When CaLaIn4 (Imm2) (-1% uniaxial strain along [100]) is calculated with r2SCAN meta-GGA, the lattice parameter along the a axis is 4.766 Å, the lattice parameter b is 7.670 Å, the c is 9.134 Å, the ρ_calc is 6.348 g cm⁻³, the average nearest-neighbor distance is 3.076 Å and the d_min(Ca–first shell) is 3.418 Å. When Ga2Al3N3P2 (R3m) (at 2.5 GPa) is calculated with r2SCAN meta-GGA, the lattice parameter along the a axis is 3.376 Å, the c is 42.39 Å, the ρ_calc is 3.861 g cm⁻³, the average nearest-neighbor distance is 1.992 Å, the d_min(P–first shell) is 2.217 Å and the maximum first-shell bond length around phosphorus is 2.332 Å. When LaPdZnGe2 (I-4m2) is calculated with r2SCAN meta-GGA, the lattice parameter along the a axis is 4.266 Å, the c is 10.63 Å, the ρ_calc is 7.829 g cm⁻³ and the average nearest-neighbor distance is 2.683 Å. When Zn2HgMgTe4 (I-4) is calculated with r2SCAN meta-GGA, the lattice parameter along the a axis is 6.338 Å, the c is 12.52 Å, the ρ_calc is 5.719 g cm⁻³ and the average nearest-neighbor distance is 2.694 Å. We ran HSE06+D3 on ZrCl4 (zirconium tetrachloride) (I-42m) (at 8 GPa) and found that its lattice parameter along the a axis is 4.858 Å, its c is 9.746 Å, its ρ_calc is 3.365 g cm⁻³, its average nearest-neighbor distance is 2.288 Å, its d_min(Cl–first shell) is 2.288 Å and its maximum first-shell bond length around chlorine is 2.288 Å. Experimentally, ZrCl4 (P2/c) at ambient pressure has a density of 2.8 g/cm³ (specific gravity). When KInO2 (R3m) is calculated with r2SCAN meta-GGA, the lattice parameter along the a axis is 3.296 Å, the c is 18.68 Å, the ρ_calc is 5.271 g cm⁻³ and the average nearest-neighbor distance is 2.340 Å. We ran r2SCAN meta-GGA on marcasite-type iron diselenide (+1% biaxial strain in the (010) plane) and found that its lattice parameter along the a axis is 4.830 Å, its lattice parameter b is 5.744 Å, its c is 3.619 Å, its ρ_calc is 7.072 g cm⁻³, its average nearest-neighbor distance is 2.364 Å and its d_min(Se–first shell) is 2.364 Å. As measured, FeSe2 (Pnnm) has a = 4.804, b = 5.784, c = 3.586 Å (diffraction, on the paper's own axes). As measured, unstrained FeSe2 (ferroselite, Pnnm) has a density of 7.134 g/cm³ (298 K, X-ray cell volume). We ran r2SCAN meta-GGA on FeCr2 (P-3m1) (at 2.5 GPa) (remark: doubtful) and found that its lattice parameter along the a axis is 4.079 Å, its c is 4.980 Å, its ρ_calc is 7.398 g cm⁻³, its average nearest-neighbor distance is 2.489 Å and its mean Cr-site bond distance (CN = 8) is 2.495 Å. We ran HSE06 hybrid DFT on ordered Ga0.25Al0.75N (C2/m) and found that its lattice parameter along the a axis is 9.564 Å, its lattice parameter b is 2.883 Å, its c is 4.996 Å, its ρ_calc is 5.060 g cm⁻³, its average nearest-neighbor distance is 2.023 Å and its ∠(a, c) of the conventional cell is 100.0 degrees. When PdPtCo2Si2 (P4mm) (+1.5% uniaxial strain along [110]) is calculated with r2SCAN meta-GGA, the lattice parameter along the a axis is 3.583 Å, the c is 5.901 Å, the ρ_calc is 10.43 g cm⁻³, the average nearest-neighbor distance is 2.292 Å, the d_min(Pd–first shell) is 2.359 Å and the maximum first-shell bond length around palladium is 3.001 Å. When CsCl-type iron monosilicide is calculated with r2SCAN meta-GGA, the lattice parameter along the a axis is 2.726 Å, the ρ_calc is 6.877 g cm⁻³, the average nearest-neighbor distance is 2.361 Å, the d_min(Si–first shell) is 2.361 Å and the maximum first-shell bond length around silicon is 2.361 Å. Experiment gives FeSi (Pm-3m) a = 2.77 Å (film, X-ray diffraction). Experiment gives FeSi (cubic, P213) a density of 6.21 g/cm³. When Cd3ZnSe3Te (Cm) (-0.75% uniaxial strain along [100]) is calculated with HSE06 hybrid DFT, the lattice parameter along the a axis is 15.95 Å, the lattice parameter b is 4.337 Å, the c is 7.530 Å, the ρ_calc is 5.512 g cm⁻³, the average nearest-neighbor distance is 2.595 Å and the d_min(Te–first shell) is 2.650 Å.